Computed values

1. SiGe in I-4m2: PBE (remark: doubtful: it includes the strain energy of another functional's geometry) formation enthalpy 0.3 eV per atom
2. c-boron nitride, +2% biaxial strain in the (001) plane, other dimensions held: CHGNet 0.3.0 (machine-learned potential) (remark: without LO-TO splitting) highest phonon wavenumber at q = 0 (without LO–TO splitting) 751 1/cm; vs expt.: unstrained BN (F-43m): highest zone-centre phonon 1054 cm⁻¹
3. CdMgSSe in P3m1: WC volume per atom 25 Å^3/atom
4. Rb2KFe2O4 in Cmcm: PBE+U formation enthalpy -1.6 eV per atom
5. Co9Pd in Amm2: PET-OMat-S (machine-learned potential) minimum optical phonon frequency ω_min at the Γ point (imaginary modes negative) 128.3 1/cm
6. chalcopyrite copper gallium sulfide in I-42d: PBEsol volume per atom 19 Å^3/atom; vs expt.: volume 18.75 Å³/atom (diffraction)
7. ZrTa in Pm-3m: PBEsol theoretical density 11.54 g/cm^3, mean distance to the closest neighbouring atom 2.941 Å, unit-cell edge length a 3.396 Å, minimum pair distance r_min around Ta sites 2.941 Å
8. HgCl2 (mercuric chloride) in Pnma, on the lattice of PbCl2: PBEsol (remark: doubtful) calculated band-gap energy 0.8 eV; vs expt.: unstrained HgCl2 (Pnma): band gap 4.4 eV
9. In5BN6 in P31m: LDA unit-cell edge length a 5.777 Å, unit cell dimension c 5.374 Å, theoretical density 7.152 g/cm^3, mean distance to the closest neighbouring atom 1.888 Å
10. NbVO4 in I41md: PET-OMat-S (machine-learned potential) K_0 194 GPa
11. ZrNb3O8 in C222: PBE average DOS within approximately ±0.4 eV of the Fermi level 0.384 states/eV per atom
12. Co2Ni2SnGe in P3m1: PBEsol formation enthalpy -0.1 eV per atom
13. ZrPdTe2S2 in P2/m: PET-OMat-S (machine-learned potential) (remark: without LO-TO splitting) highest phonon wavenumber at q = 0 (without LO–TO splitting) 293 1/cm
14. Ga2NP in P-3m1: PBEsol average DOS within approximately ±0.2 eV of the Fermi level 0.318 states/eV per atom, ⟨v_F⟩ 9.370 10⁵ m/s
15. ordered CdS0.8Se0.2 in I-4m2: B3LYP calculated band-gap energy 2.2 eV
16. MnFePdNi5 in P4/mmm, -2.25% biaxial strain in the (001) plane: PET-OMat-S (machine-learned potential) E(ε) − E(0) 7.917 meV per atom, avg. in-plane stress (+ = tension) -5.121 GPa